First-principles data

1. MnP-type NiSi (space group No. 62): SevenNet-l3i5 (machine-learned potential) average volume per atom 12.2 Å³ per atom; vs measured: volume = 12.15 Å³/atom (diffraction)
2. Si3Ge2Sn (space group No. 44): MACE-MPA-0 (machine-learned potential) average volume per atom 23.5 Å³ per atom
3. In2Al2GaAs5 (space group No. 5): DFT-PBEsol average volume per atom 24.8 Å³ per atom
4. In6Ga6As2PSb9 (space group No. 1): DFT-PBEsol average volume per atom 29.7 Å³ per atom
5. Na2Ag4S3 (space group No. 12): DFT-r2SCAN average volume per atom 20.2 Å³ per atom
6. SnGeSi14 (space group No. 146): SevenNet-0 (machine-learned potential) average volume per atom 19.6 Å³ per atom
7. Sc2O3 (space group No. 148): MACE-MPA-0+D3(BJ) (machine-learned potential) average volume per atom 12.3 Å³ per atom; vs measured: Sc2O3 (Ia-3): volume = 11.80 Å³/atom (diffraction)
8. Ni2InSb (space group Pmn21): PET-OMat-S (machine-learned potential) average volume per atom 17.0 Å³ per atom
9. TiRuGe (space group P4/nmm): DFT-PBEsol average volume per atom 15.7 Å³ per atom
10. TiRhCl6 (space group No. 5): MACE-MPA-0+D3(BJ) (machine-learned potential) average volume per atom 23.0 Å³ per atom
11. Cd3In2GeO8 (space group No. 8): DFT (LDA) average volume per atom 13.1 Å³ per atom
12. ScAl2In3N6 (space group P2/m): PET-OMat-S (machine-learned potential) average volume per atom 11.4 Å³ per atom
13. W2Ti2S5Te3 (space group No. 8): r2SCAN+D3(BJ) average volume per atom 21.2 Å³ per atom
14. Zn4S3Se (space group No. 8): Stillinger-Weber (force field) average volume per atom 20.7 Å³ per atom
15. Cu3AgO2 (space group No. 166): PBE+U (remark: doubtful: it relaxed to a cell whose proportions differ from the given one's by over 8%) average volume per atom 14.9 Å³ per atom
16. PbB2C2 (space group No. 140): DFT-PBE average volume per atom 12.5 Å³ per atom
17. CuTiO2 (space group No. 166): DFT-PBE average volume per atom 11.5 Å³ per atom
18. FeCo2Si6 (space group No. 164): PET-OMat-S (machine-learned potential) average volume per atom 12.9 Å³ per atom
19. K2NaSbS4 (space group No. 121): SevenNet-l3i5 (machine-learned potential) average volume per atom 28.2 Å³ per atom
20. CoPtAuCu (space group Pmm2): SevenNet-0 (machine-learned potential) average volume per atom 14.4 Å³ per atom
21. Hf3CN2 (space group No. 71): DFT-r2SCAN average volume per atom 11.9 Å³ per atom
22. AlGaB2N4 (space group No. 38): DFT-PBE average volume per atom 8.5 Å³ per atom
23. zinc-blende InAs (space group F-43m): PBE+D3 average volume per atom 29.4 Å³ per atom; vs measured: volume = 27.79 Å³/atom (diffraction)
24. RbKSe3 (space group No. 8): PET-OMat-S+D3(BJ) (machine-learned potential) average volume per atom 31.3 Å³ per atom